Computed values

PBEsol predicts that a (100) slab of BeTl<sub>2</sub>SiTe<sub>4</sub> (about 8 Å thick (on the ordered crystal's own axes), with S for the outermost Te) has a conduction band minimum below the vacuum level of 5.05 eV.

HSE12 predicts that a 2D slab of ZrSe<sub>2</sub> in P6<sub>3</sub>mc (3 layers) (remark: doubtful) has a conduction band minimum below the vacuum level of 5.02 eV. When ZrSe2 (P-3m1) is measured, the electron affinity is 5.02 eV ((001) face, photoemission threshold minus known band gap).